Br2CSc2 (P-3m1, No. 164) by r²SCAN+rVV10 → cell volume per atom 19.9 A^3/atom
Ba3PN (Pm-3m) by HSE → theoretical energy band gap 0.68 eV
CrLi2O3 (C2/c, No. 15) by r²SCAN+U → maximum local magnetic moment 1.67 μ_B, spontaneous magnetization 0.00 T, energy gain of the FM state over the most stable alternative spin configuration -23 meV per magnetic atom
ReTa (Pm-3m, No. 221) by r²SCAN → rigidity modulus 160 GPa, E-modulus 407 GPa
CaNi5 (P6/mmm, No. 191) by r²SCAN → rigidity modulus 72 GPa, E-modulus 183 GPa
CeCu2Si2 (I4/mmm, No. 139) by r²SCAN → cell volume per atom 16.4 A^3/atom; vs measured: volume 16.59 Å³/atom (198 K, diffraction)
As2Au3NaRb2 (R-3m, No. 166) by r²SCAN+rVV10 → rigidity modulus 12 GPa, E-modulus 31 GPa
GeO3Tl2 (Pnma, No. 62) by r²SCAN → E_f -1.30 eV/atom
Li2Mn2OS2 (I4/mmm, No. 139) by r²SCAN → crystallographic density Dx 3.20 g/cc, decomposition energy ΔEd (compound minus competing phases) 82 meV atom⁻¹, cohesive energy of the solid 4.05 eV/atom
CCl2N2S2 (P2/c, No. 13) by r²SCAN+D4 → theoretical energy band gap 0.90 eV
Pt2S4Zr (I41/a, No. 88) by r²SCAN → net magnetization 0.00 μ_B/atom
ClIN2Ti2 (Pmm2, No. 25) by r²SCAN → cell volume per atom 19.4 A^3/atom
silicon(IV) oxide (P63/mmc, No. 194) by r²SCAN → crystallographic density Dx 1.58 g/cc, decomposition energy ΔEd (compound minus competing phases) 42 meV atom⁻¹, cohesive energy of the solid 6.43 eV/atom; vs measured: SiO2 (amorphous, fused quartz glass): density 2.2 g/cm³ (293 K); SiO2 (phase not stated): cohesive energy 433 kcal/mol
Pm4N2Se3 (C2/m) by r²SCAN+rVV10 (remark: 4f moments left out) → net magnetization 0.00 μ_B/atom
F5Mn2OV (P1, No. 1) by r²SCAN+U → E_f -2.85 eV/atom
Li2La2Sb3As (P4mm) by r²SCAN+rVV10 → E_f -1.11 eV/atom